DFT results

Experimentally, Si0.5Ge0.5 (alloy, amorphous) has an optical gap of 1.43 eV (film, hydrogenated a-Si,Ge:H, about 50 at.% Ge, magnetron sputtered, Tauc plot). When zinc-blende Si$_{0.5}$Ge$_{0.5}$ is calculated with HSE06, the calculated band gap is 1.13 eV.

We ran PW91 on B2 HfRu (Pm-3m) (-3% biaxial strain in the (110) plane) and found that its calculated band gap is 0.00 eV.

Measurements on unstrained GaAs (cubic, F-43m) find a band gap of 1.4 eV (298 K). When wurtzite gallium monoarsenide (P6$_{3}$mc) (on the lattice of AlAs) is calculated with r2SCAN+D3(BJ), the calculated band gap is 0.91 eV.

We ran r²SCAN on LiTl2InF6 (Fm-3m) (+1% uniaxial strain along [001]) and found that its calculated band gap is 4.53 eV.

We ran PBEsol on cubic Zn$_{2}$FeSi (Fm-3m) (at 12 GPa) and found that its calculated band gap is 0.00 eV.

As measured, unstrained GaN (P63mc) has a band gap of 3.5 eV (bulk). When hexagonal gallium mononitride (+1.5% biaxial strain in the (0001) plane) is calculated with r²SCAN, the calculated band gap is 2.12 eV.

Experimentally, Rb (Im-3m) has a band gap of 0 eV (a metal, no gap). When Rb (Im-3m) is calculated with r²SCAN, the calculated band gap is 0.00 eV.

In experiments on Mo0.5W0.5Se2 (monolayer, P63/mmc), the optical gap is 1.65 eV (monolayer, 12 K, photoluminescence). When MoWSe4 (P-6m2) is calculated with PBEsol, the calculated band gap is 0.76 eV.